Calculated properties

| Compound | Symmetry | Case | Functional | Remark | Result | experimental value |
|---|---|---|---|---|---|---|
| orthorhombic strontium silver sulfide SrAg2S2 | Fddd | La_Sr, 1-in-6 replacement | HSE06 | - | theoretical largest gap near EF 1.693 eV; theoretical energy of the lowest unoccupied state relative to the highest occupied state 0.000 eV | - |
| Mg2Cd2SeTe3 | R3m | In substituting for Cd (next to 4 Te), 1 in 8 | WC | - | theoretical largest gap near EF 0.800 eV; theoretical energy of the lowest unoccupied state relative to the highest occupied state 0.000 eV | - |
| chalcopyrite AgAlS2 | - | Sn_S, x_Sn = 12.5% | HISS | - | theoretical largest gap near EF 1.572 eV; theoretical energy of the lowest unoccupied state relative to the highest occupied state 1.572 eV | undoped AgAlS2 (I-42d): band gap = 3.13 eV (single crystal, room-temperature gap) |
| 6H-SiC | P63mc | - | HSE06 | - | theoretical largest gap near EF 2.953 eV; theoretical energy of the lowest unoccupied state relative to the highest occupied state 2.953 eV | band gap = 3.0 eV (6H, UV-Vis-NIR transmission) |
| matlockite-type BaFCl | P4/nmm | - | HSE06@PBE | - | theoretical largest gap near EF 6.861 eV; theoretical energy of the lowest unoccupied state relative to the highest occupied state 6.861 eV | - |
| monoclinic scandium aluminum nitride Sc5Al3N8 | P2/m | Zn_Al (site 1 of 2), 1-in-6 replacement | HSE06 | - | theoretical largest gap near EF 1.518 eV; theoretical energy of the lowest unoccupied state relative to the highest occupied state 0.000 eV | - |
| trigonal Pb2SnSe2Te | P-3m1 | neutral Va_Pb, 24-atom supercell | HSE06 | - | theoretical largest gap near EF 0.513 eV; theoretical energy of the lowest unoccupied state relative to the highest occupied state 0.513 eV | - |
| triclinic CoBiAsO5 | P-1 | neutral Li_i, 32-atom supercell | B1WC | doubtful | theoretical largest gap near EF 1.070 eV | - |
| antiperovskite Sr3SnO | - | S_O, 1-in-7 replacement | HSE06 | - | theoretical largest gap near EF 0.210 eV; theoretical energy of the lowest unoccupied state relative to the highest occupied state 0.210 eV | - |
| triclinic rubidium tin zinc telluride Rb2SnZn2Te4 | P-1 | neutral Va_Te (3-fold site), 27-atom supercell | HSE06 | - | theoretical largest gap near EF 0.909 eV; theoretical energy of the lowest unoccupied state relative to the highest occupied state 0.909 eV | - |
| ScAlTiO5 | Cmc21 | - | DD-RSH-CAM | - | theoretical largest gap near EF 6.840 eV; theoretical energy of the lowest unoccupied state relative to the highest occupied state 6.840 eV | - |
| trigonal indium gallium aluminum phosphide In3GaAl4P8 | P3m1 | neutral Va_P (site 8 of 8), 48-atom supercell | PBEsol | - | theoretical largest gap near EF 0.221 eV; theoretical energy of the lowest unoccupied state relative to the highest occupied state 0.000 eV | - |